1. GaN (space group R3m): DFT (PBEsol) (remark: without LO-TO splitting) ω$_{max}$(Γ) 703 1/cm [experiment: GaN (F-43m): highest zone-centre phonon 552 cm⁻¹]
2. Cs2AuF (space group R-3m): WC (remark: without LO-TO splitting) ω$_{max}$(Γ) 147 1/cm
3. NiCuAg3 (space group Cm), at 8 GPa: MACE-MPA-0 (machine-learned potential) (remark: without LO-TO splitting) ω$_{max}$(Γ) 206 1/cm
4. ScSnTe (space group P4/nmm): DFT (PBEsol) (remark: without LO-TO splitting) ω$_{max}$(Γ) 199 1/cm